DFT results

Q: What does HSE12s give for Mg₂CdHg₄S₇ in R3m?
A: The theoretical min. direct gap is 1.190 eV.

Q: What does hybrid DFT (HSE06) give for CGe₂Si₅ in I4̄2m (+2.25% shear deformation between [110] and [001])?
A: The theoretical min. direct gap is 0.816 eV, the strain energy is 2.725 meV atom⁻¹ and the stress in shear is 2.202 GPa.

Task: estimate the hybrid DFT (HSE06) result for rhombohedral aluminium carbide.
Answer: theoretical min. direct gap 2.906 eV

Task: estimate the HISS result for Ga₂Al₃As₄Bi in R3m.
Answer: theoretical min. direct gap 0.416 eV

Task: estimate the r²SCAN+D3(BJ)-ATM result for CaMg₂CdO₄ in Cmmm ((001) biaxial strain, ε = +1.5%).
Answer: theoretical min. direct gap 3.499 eV

Task: estimate the WC result for CsK₃H₄ in I4/mmm.
Answer: theoretical min. direct gap 2.437 eV

Q: What does MGGAC give for In₂Al₅P₃As₄ in R3m (-4.5% uniaxial deformation along [0001], cell otherwise fixed)?
A: The theoretical min. direct gap is 2.603 eV.

Task: estimate the evGW@r²SCAN result for Sn₂GeSi in P4̄m2 (biaxially strained by -1.5% in the (001) plane, cell otherwise fixed).
Answer: theoretical min. direct gap 0.922 eV

Task: estimate the vdW-DF2 result for Rb₂LaBiTe₄ in P2/m.
Answer: theoretical min. direct gap 1.517 eV

Q: What does DD-RSH-CAM give for SrAsH in P2₁/m ((010) biaxial strain, ε = +1.6%)?
A: The theoretical min. direct gap is 1.664 eV.

Q: What does hybrid DFT (HSE06) give for AlBN₂ in Cm ((100) biaxial strain, ε = +0.5%)?
A: The theoretical min. direct gap is 4.751 eV.

Q: What does hybrid DFT (HSE06) give for Ge₂As₂Te₅ in P3̄m1 ((101̄0) biaxial strain, ε = -1.6%)?
A: The theoretical min. direct gap is 0.499 eV.

Task: estimate the sX-LDA result for AgCd₂InSe₄ in I4̄2m.
Answer: theoretical min. direct gap 1.122 eV

Q: What does r²SCAN+D3(BJ)-ATM give for BaHfBi₂O₈ in C2/m?
A: The theoretical min. direct gap is 0.962 eV.

Q: What does hybrid DFT (HSE06) give for MgAsSe₂Br in C2/m (in the unit cell of MgSbSe₂Br)?
A: The theoretical min. direct gap is 1.640 eV.

Task: estimate the GLLB-SC result for PSI in C2/m.
Answer: theoretical min. direct gap 1.989 eV

Task: estimate the DFT (r2SCAN) result for AgZnPO4 in I-4 (-1.6% biaxial strain in the (001) plane).
Answer: theoretical min. direct gap 2.876 eV

Q: What does hybrid DFT (HSE06) give for Li₂O (lithia) in P4₂/mnm ([100] axis strained uniaxially by +0.75%)?
A: The theoretical min. direct gap is 5.189 eV.

Q: What does GW (G0W0 from HSE06) give for rock-salt zinc(II) oxide in Fm3̄m?
A: The theoretical min. direct gap is 4.375 eV.
Experimentally, ZnO (P63mc) has a band gap of 3.44 eV (0 K, direct).

Q: What does DFT (r2SCAN) give for Mg₂SnTe₃ in Immm?
A: The theoretical min. direct gap is 1.072 eV.

Task: estimate the DFT (r2SCAN) result for SrPdCl₆ in R3̄.
Answer: theoretical min. direct gap 1.532 eV

Task: estimate the DFT (LDA) result for wurtzite silicon carbide ([11̄00] axis strained uniaxially by +2.4%).
Answer: theoretical min. direct gap 3.709 eV
As measured, unstrained SiC (cubic, F-43m) has a smallest direct gap of 6.0 eV (300 K).

Task: estimate the HSE06+D3(BJ) result for AuGaSe2 in P1 (on the lattice of AuGaTe2).
Answer: theoretical min. direct gap 2.033 eV

Q: What does hybrid DFT (HSE06) give for LiYPtSi in F4̄3m?
A: The theoretical min. direct gap is 1.736 eV.

Q: What does DFT (PBEsol) give for Li₂PdF₃Cl in Amm2 (remark: doubtful: the gap is so narrow that the bands may be crossed or inverted)?
A: The theoretical min. direct gap is 0.273 eV.

Task: estimate the mBJ result for GaAl3SbAs3 in R3m (-1.2% uniaxial strain along [1-100]).
Answer: theoretical min. direct gap 1.271 eV

Task: estimate the B3PW91 result for Y₃Sc₂AlN₆ in Cmmm.
Answer: theoretical min. direct gap 1.721 eV

Q: What does DSH give for Cd₄SSe₃ in P4̄m2?
A: The theoretical min. direct gap is 2.072 eV.

Q: What does evGW0@r²SCAN give for CsBrF₂ in Pnnm ((010) biaxial strain, ε = +1.5%)?
A: The theoretical min. direct gap is 8.291 eV.

Task: estimate the DFT (PBEsol) result for delafossite ScCuO₂ in R3̄m ([0001] axis strained uniaxially by -3.6%).
Answer: theoretical min. direct gap 2.243 eV
In the lab, unstrained ScCuO2 (3-layer polytype, R-3m) shows an optical gap of 3.88 eV (powder, UV-vis absorption spectra).

Task: estimate the hybrid DFT (HSE06) result for BaMgSnSe₄ in P4/nbm (in the unit cell of BaMgTiSe₄).
Answer: theoretical min. direct gap 2.604 eV

Task: estimate the hybrid DFT (HSE06) result for SiSn in Pmma.
Answer: theoretical min. direct gap 0.199 eV